Simulation summary

r2SCAN predicts that CsSnF3 [Pm-3m] has a magnetization M of 0.00 μB/atom.
HSE06 gives Cu2BeHfTe4 [P-42m] a calculated VBM–CBM gap of 1.93 eV.
r2SCAN predicts that LiSrN2 [Amm2] has an average volume per atom of 13.2 A^3/atom.
r2SCAN predicts that TiFeRh2 [Fm-3m] has a maximum on-site magnetic moment of 3.42 Bohr magnetons, a J_s of 0.90 T, an absolute spin polarisation at the Fermi level of 54 % and a magnetic energy difference ΔE = E_other − E_FM (lowest-energy other order) of 63 meV per magnetic atom.
PBEsol predicts that Cu3InSe4 [P-4m2] has an E_f of -0.24 eV atom⁻¹.
r²SCAN+rVV10 gives SrBeSbH [P3m1] a magnetization M of 0.00 μB/atom.
r2SCAN gives KIO2F2 [Pca21] an E_f of -1.54 eV atom⁻¹. In the lab, it shows a formation enthalpy of -876.5 kJ/mol (298 K, solution calorimetry).
r²SCAN, averaged at 300 K gives tetragonal scheelite BiVO4 an avg. m_h* of 1.30 m_0.
r²SCAN+rVV10 predicts that Sn2S3 [R-3] has an E_f of -0.42 eV atom⁻¹. In the lab, Sn2S3 (Pnma) shows a formation enthalpy of -63 kcal/mol (298 K).
r²SCAN, of the electrons alone gives ScSCl [Pmmn] a birefringence Δn of 0.506 and a refraction index of 2.218.
r²SCAN+rVV10 predicts that Hf2CoIrBi2 [I-42d] has a largest principal effective mass of holes of 0.56 m_0, a splitting between the top two valence bands at the VBM of 0.12 eV, a smallest splitting between the lowest and next conduction bands near the conduction band minimum of 0.28 eV and a closest approach in energy of the top valence band to the next lower band around the VBM of 0.04 eV.
r2SCAN predicts that ZnIn2S4 [P3m1] has a calculated VBM–CBM gap of 0.46 eV. Experiment gives ZnIn2S4 (phase not stated) a band gap of 2.2 eV.
r2SCAN gives Os2AlSi [P21] an average volume per atom of 13.6 A^3/atom.
HSE06 gives CdTeO4 [P2/c] a calculated VBM–CBM gap of 2.46 eV.
r2SCAN predicts that La(CN2)Cl [P21/m] has an electronic part of the relative permittivity (ε_el) of 4.41, a lowest Γ-point optical vibrational wavenumber of 75 1/cm and a highest Γ-point phonon frequency including LO–TO splitting of 2179 1/cm.
PBEsol predicts that TlPbBi [P-6m2] has a logarithmically averaged phonon energy ħω_log of 4.3 meV, a λ_L (clean limit) of 41 nm, a clean-limit coherence length of 164 nm, a superconducting gap variation over the Fermi surface of 40 % and a twice the first moment of the Eliashberg function α²F(ω) of 36 meV².
r2SCAN predicts that RbY2H6 [I4/mmm] has a 300 K resistivity of 8-nm-wide square nanowires calculated with the r²SCAN functional of 54.0 uOhm cm.
r2SCAN predicts that ScRh2B2 [P31] has an average volume per atom of 11.7 A^3/atom.
DD-r²SCANH with spin-orbit coupling gives Y2CF2 [P-3m1] an energy by which the lowest direct gap exceeds the band gap with the DD-r2SCANH functional of 0.19 eV.
AMSET in r²SCAN with spin-orbit coupling predicts that ordered Ba0.5Sr0.5S [R-3m] (temperature: 300, carriers: electrons, doping: 19) has an n-type carrier mobility at room temperature computed with AMSET of 27 cm2/V·s, an AMSET thermopower at n = 10¹⁹ cm⁻³ and T = 300 K of -283 μV/K and a maximum n-type power factor at room temperature (AMSET) of 19.2 μW/(cm K²).
the Bethe-Salpeter equation (on r²SCAN's bands) predicts that CsCuSe [Cmcm] has an E_b^BSE (lowest singlet exciton) of 0.601 eV, a splitting between the lowest singlet and the lowest bright exciton of 0.000 meV, an offset above S_1 of the lowest singlet exciton that is not optically dark of 0.000 meV, a total oscillator strength of the first bright excitonic transition of 2.27 per nm³, an oscillator strength f of the lowest-energy bright exciton, maximized over light polarization of 6.8 per nm³ and a ΔE_ST of 85.3 meV.
r²SCAN+rVV10 predicts that SnSbSe2Cl [R3m] has a density ρ of 5.18 g cm⁻³, a ΔE vs. competing phases of 61 meV/atom and a cohesive energy E_c of 3.14 eV atom⁻¹.
r²SCAN+rVV10 predicts that NaPt2Se3 [R-3m] has an average volume per atom of 22.5 A^3/atom.
r²SCAN+rVV10 predicts that PbCuScS3 [Cmcm] has a density ρ of 5.80 g cm⁻³, a ΔE vs. competing phases of -10 meV/atom and a cohesive energy E_c of 4.68 eV atom⁻¹.
PBEsol predicts that rock-salt ThP has an electron-phonon resistivity at 300 K of 11.8 uOhm cm. Experiment gives ThP (Fm-3m) a resistivity of 34 μΩ cm (rocksalt, 293 K, specimen not of high purity or density).
r2SCAN gives TiCo2Rh [P4/mmm] a root mean square Fermi velocity of 4.02 10⁵ m/s and a majority-minus-minority spin difference in the squared Drude plasma frequency Δ(ω_p²) of -8.7 eV².
PBEsol gives Ti2CN [R-3m] an E_f of -1.45 eV atom⁻¹.
PBEsol gives NaLa2Cu2Br2 [P-6m2] an intrinsic (phonon-limited) resistivity along the easy transport direction at room temperature of 103.09 uOhm cm, a resistivity anisotropy ρ_max/ρ_min of 32.85 and a square-wire resistivity ρ (w = 8 nm, T = 300 K) of 123.8 uOhm cm.
r²SCAN+D4 gives Zn3Te2I2 [Pmc21] a DOS effective mass of electrons m_de of 0.20 m_0, a smallest splitting between the lowest and next conduction bands near the conduction band minimum of 0.24 eV, a minimum directional electron effective mass of 0.18 m_0, a heaviest principal electron mass of 0.27 m_0, a CB to CB+1 separation ΔE at the CBM k-point of 0.30 eV and a DOS effective mass m_d* for holes of 1.09 m_0.
r2SCAN predicts that BaCl2 [P4/nmm] has a density ρ of 3.79 g cm⁻³, a ΔE vs. competing phases of 55 meV/atom and a cohesive energy E_c of 4.44 eV atom⁻¹. In experiments on BaCl2 (Pnma), the density is 3.92 g/cm³ and the cohesive energy is 1282 kJ/mol (298 K, enthalpy of atomisation at 298.15 K).
r²SCAN, from the optical spectrum predicts that HfWSi [Pnma] has an ω_p,intra of 3.32 eV.
a learned potential gives ScHfC2 [R-3m] (pair: Hf Sc) a MLIP-predicted minimum pair-swap energy ΔE_swap of 0.08 eV and a relative energy of the lowest alternative ordering in a small cell (MLIP) of -1 meV/atom.